Crystal; Symmetry; System; experiment; Theory; Conduction band minimum below the vacuum level [eV]
alpha-SnSe; Pnma; sheet, 2 layers; SnSe (orthorhombic (GeS-type, Pnma)): electron affinity 4.03 eV ((100) face, photoemission plus optical absorption); rev-vdW-DF2; 3.71